First-principles data

Formula; Space group; Case; Theory; Remark; Result; observed
FrRuCl₂F₄; P1̄, #2; -; r2SCAN; not the ground state; "modulus of rigidity (Hill average) 5.65 GPa; VRH Young's modulus 14.66 GPa; ω_max(Γ) of the simulation cell 620.4 cm-1; maximum spin magnetic moment on a single atom 1.775 μ_B; ν (Hill average) 0.298; longitudinal sound speed in the polycrystalline material 2.127 km s⁻¹"; -
intermetallic ScIr₂Ga₂; I4/mmm, #139; with the lattice vectors of LaIr₂Ga₂; LDA; -; near-Fermi-level density of states (DOS, window half-width ≈ 0.2 eV) 0.547 states/eV per atom; -
WTiGeSi₃; P4/mmm, #123; -; HSE06; -; cell volume per atom 14 Å³/atom; -
ordered SnS₀.₂₅Se₀.₇₅; Pmmm, #47; -; PBEsol; -; cell volume per atom 26 Å³/atom; -
distrontium cuprate (Sr₂CuO₃); Immm, #71; -2% isotropic strain within the (010) plane; rMS-RPBEl; -; cell volume per atom 15 Å³/atom; unstrained Sr2CuO3 (Immm): volume 14.54 Å³/atom (diffraction)
LaSc₂NO₂; P3̄m1, #164; -; r2SCAN; without LO-TO splitting; maximum zone-center phonon frequency (no LO-TO splitting) 564 cm-1; -
ordered ZrSi₀.₅Ge₀.₅; Pmn2₁, #31; -; r2SCAN; -; computed bandgap 0.0 eV; -
Sr4ZnMg; P4/mmm; -; HSE12s; without LO-TO splitting; maximum zone-center phonon frequency (no LO-TO splitting) 164 cm-1; -